First-principles data

RuCrZrMo in P4mm / MACE-MPA-0 (machine-learned potential) / elastic tensor component C44: 51.98 GPa / ν_VRH: 0.359 / isotropic aggregate V_P: 5.569 km s⁻¹ / isotropic aggregate V_S: 2.613 km s⁻¹ / elastic Debye temperature θ_D: 350.6 K
B2 InRh, (110) in-plane biaxial strain of -1.6% / hybrid DFT (HSE06) / softest optical mode frequency at q = 0 (negative if unstable): 166.2 cm^-1
AuPtCa2P2 in P-6m2, (001) in-plane biaxial strain of +3% / SevenNet-0 (machine-learned potential) / E_strain: 7.093 meV atom⁻¹ / average in-plane normal stress (+ tensile, − compressive): 1.822 GPa
Ti4C2PSe in P-6m2 / PBEsol+DMFT / maximum PM-phase persistent d-shell moment: 0.115 μ_B / maximum instantaneous local moment of a d shell: 1.557 μ_B / quasiparticle mass enhancement: 1.144
Be3N2 in P63/mmc / DFT (PBEsol) / calculated band gap: 3.25 eV [experimental value: Be3N2 (Ia-3): band gap = 3.8 eV (film, ellipsometry)]
InKS2 in P3m1 / PET-OMat-S (machine-learned potential) (remark: doubtful: the cell is unstable against strain in DFT) / elastic tensor component C11: 61.17 GPa / elastic tensor component C12: 31.00 GPa / elastic tensor component C13: 19.97 GPa / elastic tensor component C33: 87.99 GPa / elastic tensor component C44: -16.91 GPa
MoHfGe4 in C2/m / WC / calculated band gap: 0.00 eV
SnY4La2SiC2 in I4/mmm / DFT (PBEsol) / atomic volume: 23.7 Å^3/atom
Sn2CaO5 in C2/c / DFT (r2SCAN) / calculated density: 5.300 g/cc / ⟨d_NN⟩: 2.005 Å / cell parameter a: 6.896 Å / cell length b: 9.469 Å / c-axis lattice parameter: 7.464 Å / β (conventional cell): 113.2 degrees
WVNbTi in F-43m, (001) in-plane biaxial strain of +0.75% / DFT (PBEsol) / atomic volume: 15.6 Å^3/atom
Al2AsSbO8 in Cmmm / DFT (r2SCAN) / softest optical mode frequency at q = 0 (negative if unstable): 171.3 cm^-1
GaAlS5 in I-4 / hybrid DFT (HSE06) / calculated band gap: 2.84 eV
B3AlP3As in Amm2, pressure: 4.5 GPa / DFT (r2SCAN) (remark: without LO-TO splitting) / highest optical phonon frequency at Γ: 727 cm^-1
Ag2C in Fm-3m / r2SCAN+rVV10 / N(E) within ~0.4 eV of E_F: 0.520 states/eV per atom
bismuth oxytelluride in I4/mmm, (110) in-plane biaxial strain of +1.6% / MACE-MPA-0 (machine-learned potential) / atomic volume: 21.0 Å^3/atom
Po3SeS5 in P1 / SCAN (remark: doubtful: it includes the strain energy of another functional's geometry) / enthalpy of formation: 0.06 eV atom⁻¹
RuSr4N4 in C2/c / hybrid DFT (HSE06) (remark: doubtful) / calculated band gap: 0.40 eV
Zn4SSe3 in I-42m, uniaxial strain ∥ [001]: +2% / DFT (r2SCAN) / cell parameter a: 5.556 Å / c-axis lattice parameter: 11.41 Å / calculated density: 5.002 g/cc / ⟨d_NN⟩: 2.391 Å / shortest Se–neighbor distance in the first coordination shell: 2.450 Å / longest Se bond length in the first coordination shell: 2.460 Å
CuLi3 in Pmm2 / hybrid DFT (HSE06) / atomic volume: 15.5 Å^3/atom
CuLi2RbS2 in I4/mmm / optB88-vdW / enthalpy of formation: -1.18 eV atom⁻¹
Nb4V2C3 in P-3m1 / DFT (r2SCAN) / atomic volume: 13.1 Å^3/atom
ZnCuAg2 in P4mm, using the Ir2CuZn cell parameters / DFT (PBEsol) / ⟨d_NN⟩: 2.549 Å / average Ag-site bond length (12 nearest neighbors): 2.721 Å
SnCu4Sb in P4/mmm / PET-OMat-S (machine-learned potential) (remark: doubtful: the cell is unstable against strain in DFT) / Hill shear modulus: 18.39 GPa / polycrystalline Young's modulus (Hill): 51.71 GPa / elastic tensor component C11: 92.95 GPa / elastic tensor component C12: 86.13 GPa / elastic tensor component C13: 70.10 GPa / elastic tensor component C33: 219.5 GPa
GST124 in R3m, (0001) in-plane biaxial strain of -1% / rVV10 (remark: without LO-TO splitting) / highest optical phonon frequency at Γ: 176 cm^-1 [experimental value: GeSb2Te4 (alloy, R-3m): highest zone-centre phonon = 172.5 cm⁻¹ (film, Raman scattering at 633 nm)]
IrCaRbH6 in F-43m / RPA@r2SCAN / enthalpy of formation: -0.45 eV atom⁻¹
RbSiH2 in C2, -1% biaxial strain in the (100) plane / DFT (r2SCAN) / E_strain: 0.305 meV atom⁻¹ / average in-plane normal stress (+ tensile, − compressive): -0.199 GPa
AgGaSTe in I212121 / r2SCAN+SOC / calculated band gap: 1.00 eV
HgMg4SSe4 in R3m / hybrid DFT (HSE06) / enthalpy of formation: -1.21 eV atom⁻¹
Al3InN4 in P3m1, (0001) in-plane biaxial strain of +0.8% / PET-MAD-S 1.6+D3(BJ) (machine-learned potential) / E_strain: 1.766 meV atom⁻¹ / average in-plane normal stress (+ tensile, − compressive): 3.021 GPa
CuNi3Mn2 in P4/mmm, using the Mn2Pd3Cu cell parameters / DFT-LDA / net spin moment: 0.00 μB/atom
Ti2TaNbCu8 in C2/m / r2SCAN+D3(BJ)-ATM / calculated band gap: 0.00 eV
Au3AgPd6Sb2 in Cm / MS-PBEl (remark: doubtful: it relaxed to a cell whose proportions differ from the given one's by over 8%) / N(E) within ~0.4 eV of E_F: 0.414 states/eV per atom